Be2Cd2STe3 in Pmm2 was studied in MS-PBEl, where its V/N equals 26.3 Å³/atom.

Within PBEsol, Ca3PI3 in Pmm2 is found to have a computed VBM–CBM gap of 1.92 eV.

MgZrRuRh in P4mm was studied in rSCAN, where its V/N equals 16.1 Å³/atom.

Within SG4, Pb3Sn3S2Se4 in P-3m1 (+0.75% strain applied along the [1-100] axis) is found to have a lowest zone-center optical phonon frequency (negative if imaginary) of 33.52 1/cm.

Sr4Sc4In3Ga in I4mm was studied in HISS, where its V/N equals 31.7 Å³/atom.

MgZn3S2Se2 in Amm2 was studied in HSE06, where its V/N equals 22.2 Å³/atom.

CuZnHgBS4 in I-4 was studied in HSE06 (remark: doubtful: the cell and its end members may not have kept one structure), where its mixing energy relative to CuHg2BS4 and CuZn2BS4 in the I-4 structure equals -13.32 meV atom⁻¹.

Within HSE06, zinc-blende MgS is found to have a computed VBM–CBM gap of 4.56 eV.

ZnCdSb2P2 in P1 was studied in r2SCAN+SOC, where its V/N equals 24.9 Å³/atom.

CaMg5As4 in P-3m1 was studied in HSE12, where its V/N equals 22.2 Å³/atom.

LiCd2InTe2Se2 in Fmm2 was studied in r2SCAN, where its hole effective mass mh* harmonically averaged over directions equals 0.354 mₑ, its maximum zone-centre phonon frequency ω_max of the modelled cell equals 309.0 1/cm and its mixing energy relative to LiCd2InTe4 and LiCd2InSe4 in the I-42m structure equals 12.39 meV atom⁻¹.

Within r2SCAN+D3(BJ), MoVS2Se2 in P-6m2 is found to have a density of states N(E) averaged over approximately EF ± 0.2 eV of 0.270 states/eV per atom, a spin polarisation of the electronic states near the Fermi level of -40.20 %, a Hill shear modulus of 33.65 GPa, a Hill Young's modulus EH of 82.06 GPa, an elastic constant C11 of 176.7 GPa and an elastic constant C12 of 37.40 GPa.

Within N12, AuRhO2 in P63/mmc is found to have a V/N of 12.6 Å³/atom.

RbPbIrH6 in P3m1 was studied in optB88-vdW, where its V/N equals 14.3 Å³/atom.

Within HSE06, BN in F-43m (+2.4% uniaxial strain along [001], other dimensions held) is found to have a computed VBM–CBM gap of 5.55 eV. When unstrained BN (cubic, F-43m) is measured, the band gap is 6.4 eV.

Ag3AuSe2 in R32 (on the lattice of Ag3AuS2) was studied in LDA, where its computed VBM–CBM gap equals 0.64 eV. Measurements on unstrained Ag3AuSe2 (I4132) find a band gap of 0.9 eV (powder, diffuse reflectance).

Mg2SiGeP4 in I-4 was studied in HSE06, where its V/N equals 21.3 Å³/atom.

cubic CaSiO3 perovskite in Pm-3m ((110) in-plane biaxial strain of +4.5%) was studied in r2SCAN, where its computed min. direct gap equals 4.387 eV.

3R β-CuCNS in R3m (+2% uniaxial strain along [11-20]) was studied in MACE-MPA-0 (machine-learned potential), where its V/N equals 18.1 Å³/atom. Experiment gives unstrained CuCNS (Pbca) a volume of 16.53 Å³/atom (diffraction).

AuAlTe2 in I-42d was studied in MACE-MPA-0 (machine-learned potential), where its Hill shear modulus equals 14.91 GPa, its Hill Young's modulus EH equals 40.47 GPa, its elastic constant C11 equals 59.14 GPa, its elastic constant C12 equals 39.60 GPa, its elastic constant C13 equals 41.64 GPa and its elastic constant C33 equals 60.85 GPa.

LiYTe2 in I41/amd was studied in LDA (remark: without LO-TO splitting), where its maximum zone-center phonon frequency (no LO-TO splitting) equals 177 1/cm.

Nb2CuCS2 in P3m1 ((11-20) in-plane biaxial strain of -0.5%) was studied in PBEsol, where its lowest zone-center optical phonon frequency (negative if imaginary) equals 99.95 1/cm.

Within MACE-MPA-0+D3(BJ) (machine-learned potential), Ba2GaSbO6 in Fm-3m is found to have a lowest zone-center optical phonon frequency (negative if imaginary) of 130.7 1/cm.

Within revTPSS, Zn2SnSiN4 in Pm is found to have a computed VBM–CBM gap of 0.00 eV.

Within MACE-MPA-0 (machine-learned potential), V2TaSn in Cmcm (on the lattice of Ti2TaSn) is found to have a lowest zone-center optical phonon frequency (negative if imaginary) of 60.31 1/cm.

Within PBEsol, PtB in C2/m is found to have a computed VBM–CBM gap of 0.00 eV.

C3IN in P21/m (3 GPa) was studied in r2SCAN+rVV10, where its computed VBM–CBM gap equals 2.85 eV.

Within PBEsol, HP-Bi2O3 in P31c ((10-10) in-plane biaxial strain of +1.6%) (remark: without LO-TO splitting) is found to have a maximum zone-center phonon frequency (no LO-TO splitting) of 542 1/cm.

LiNaAlGaS4 in I-4 was studied in GW (G0W0@r2SCAN), where its computed VBM–CBM gap equals 5.19 eV.

Within WC, Ti4CO in P2/m (keeping the Zr4CO lattice) is found to have a density of states N(E) averaged over approximately EF ± 0.2 eV of 1.015 states/eV per atom.

FeN in I4/mmm was studied in WC, where its density of states N(E) averaged over approximately EF ± 0.4 eV equals 1.154 states/eV per atom and its highest spin moment of any atom equals 1.936 Bohr magnetons.

Within r2SCAN, WAlO4 in C2/m ((001) in-plane biaxial strain of +1%) is found to have an E_strain of 2.666 meV atom⁻¹ and a half-trace of the in-plane stress tensor (compression negative) of 4.267 GPa.